tetragonal Al₂CuTi in P4/mmm, no. 123 by mBEEF -> mean density of states in a window of roughly ±0.2 eV centred on EF 0.451 states/eV per atom, Fermi-surface average of vF 4.751 10⁵ m/s
tetragonal AlGe₂Sb in I4̄2d, no. 122, +1.6% biaxial strain in the (001) plane by HSE06 hybrid DFT -> strain perpendicular to the (001) plane -1.316 %
zincblende beryllium selenide in F4̄3m, no. 216, -1.6% biaxial strain in the (110) plane by GLLB-SC -> calculated minimum vertical band gap 5.887 eV [experimental value: unstrained BeSe (zincblende, F-43m): smallest direct gap = 5.5 eV (direct gap at zone centre)]
cubic CoTa in Pm3̄m, no. 221 by DFT-LDA (remark: not the ground state) -> mean density of states in a window of roughly ±0.2 eV centred on EF 1.452 states/eV per atom, Fermi-surface average of vF 3.724 10⁵ m/s, maximum local spin moment 0.000 μB
elemental silicon-III, +1% biaxial strain in the (111) plane, other dimensions held by vdW-DF2 -> calculated electronic band gap 0.00 eV [experimental value: unstrained Si (Ia-3): band gap = 0.03 eV (far-infrared transmission)]
monoclinic Ag₅In in C2/m, no. 12 by r2SCAN meta-GGA -> mean density of states in a window of roughly ±0.2 eV centred on EF 0.280 states/eV per atom
tetragonal CuIr in P4/nmm, no. 129 by PET-OMAD-S (machine-learned potential) -> average volume per atom 12.9 Å3/atom
rhombohedral BrNa₂O₆Sc in R3̄, no. 148 by DFT (PBEsol) (remark: doubtful: two programs disagree under PBEsol) -> effective mass of electrons 1.01 m_0
rhombohedral Ag₂I₆Te in R3̄, no. 148 by DFT-LDA -> bulk modulus 23 GPa
L11 CuPt in R3̄m, no. 166, at 6 GPa by MACE-MPA-0 (machine-learned potential) -> average volume per atom 13.6 Å3/atom
AlB3N4 in Pm, -1.5% uniaxial strain along [001], other dimensions held by r2SCAN+rVV10 -> nearest-neighbor distance averaged over all atoms 1.536 Å, d_min(N–first shell) 1.467 Å, longest N–X distance (X = first-shell neighbor) 1.625 Å
trigonal AlIn₂N₃ in P3m1, no. 156, -3% biaxial strain in the (0001) plane, other dimensions held by PET-MAD-S 1.6 (machine-learned potential) -> energy difference ΔE with respect to the unstrained lattice 30.30 meV atom⁻¹, direction-averaged in-plane stress σip (positive for tension) -12.54 GPa
BeCdSn2Sb3As in Cm by HSE06 hybrid DFT -> enthalpy of formation -0.09 eV per atom
tetragonal AgCd₂Fe in P4/mmm, no. 123, +3% biaxial strain in the (001) plane by HSE06 hybrid DFT (remark: doubtful; without LO-TO splitting) -> maximum zone-center phonon frequency (no LO-TO splitting) 171 1/cm
monoclinic Ge₆Se₅Te in C2/m, no. 12 by DFT (PBEsol) (remark: without LO-TO splitting) -> maximum zone-center phonon frequency (no LO-TO splitting) 179 1/cm
orthorhombic CaMgO₂ (calcium magnesium dioxide) in Pmmn, no. 59, +0.8% biaxial strain in the (001) plane by rigid-ion Morse (force field) -> energy difference ΔE with respect to the unstrained lattice 1.188 meV atom⁻¹, direction-averaged in-plane stress σip (positive for tension) 2.019 GPa
tetragonal Al₂CO (aluminium monoxycarbide) in I4̄2d, no. 122 by HSE06 hybrid DFT -> calculated electronic band gap 2.83 eV
cubic HgNi in Pm3̄m, no. 221, -1.5% biaxial strain in the (001) plane by HISS -> mean density of states in a window of roughly ±0.2 eV centred on EF 0.357 states/eV per atom, Fermi-surface average of vF 9.591 10⁵ m/s, energy difference ΔE with respect to the unstrained lattice -0.735 meV atom⁻¹, direction-averaged in-plane stress σip (positive for tension) -0.019 GPa
orthorhombic SbTe₂Y₃ in Immm, no. 71 by MACE-MPA-0 (machine-learned potential) -> enthalpy of formation -1.32 eV per atom
rhombohedral Al₄Ir₂Pt in R3̄m, no. 166 by PET-OMAD-S (machine-learned potential) -> bulk modulus 178 GPa
gahnite (zinc aluminate) by r2SCAN+D3(BJ)-ATM -> static relative permittivity 8.5 [experimental value: static permittivity = 8.5 (spinel, ceramic, at microwave frequency)]
K4Li4SeSTe2 in I4mm by HSEsol+SOC -> aggregate shear-wave velocity VS 2.280 km/s, Debye temperature from elastic wave velocities 255.2 K
tetragonal AlNi₆Zr in P4/mmm, no. 123 by EAM (force field) (remark: without LO-TO splitting) -> maximum zone-center phonon frequency (no LO-TO splitting) 325 1/cm
tetragonal NaO₈W₂Y in I4̄, no. 82 by PET-OMAD-S (machine-learned potential) -> Hill-averaged shear modulus GH 21.16 GPa, polycrystalline Young's modulus (Hill) 58.45 GPa, second-order elastic constant C11 143.5 GPa, second-order elastic constant C12 70.50 GPa, second-order elastic constant C13 46.11 GPa, second-order elastic constant C33 129.7 GPa
monoclinic BiS₂ (bismuth disulfide) in C2/m, no. 12 by HSE06+D3(BJ) -> average volume per atom 22.5 Å3/atom
WMoPtAl in F-43m, on the lattice of WMoNiAl by DFT (PBEsol) (remark: without LO-TO splitting) -> maximum zone-center phonon frequency (no LO-TO splitting) 337 1/cm
KY2BiO6 in R3, at 8 GPa by DFT (PBEsol) -> static relative permittivity 11.2
orthorhombic SeSnSrTe in Pmm2, no. 25 by HSE06 hybrid DFT -> enthalpy of formation -1.17 eV per atom
tetragonal P₂PtSi in P4̄m2, no. 115, on the lattice of NiSiP2 by r2SCAN-L -> mean density of states in a window of roughly ±0.2 eV centred on EF 0.280 states/eV per atom, Fermi-surface average of vF 5.899 10⁵ m/s
monoclinic ordered HfTe₀.₅Se₀.₅ in Pc, no. 7 by DFT (PBEsol) -> bulk modulus 124 GPa
orthorhombic Br₄GeNa₂ in Cmmm, no. 65 by MS1 (remark: doubtful) -> direction-averaged hole mass mh (harmonic mean) 1.725 m_0
monoclinic ClCs₂F₃KRb in Pm, no. 6 by DFT (PBEsol) -> average volume per atom 27.6 Å3/atom